Sr3SiO (space group Pnma); r2SCAN+rVV10; volume 25 Å³ per atom [measured: volume 25.54 Å³/atom (diffraction)]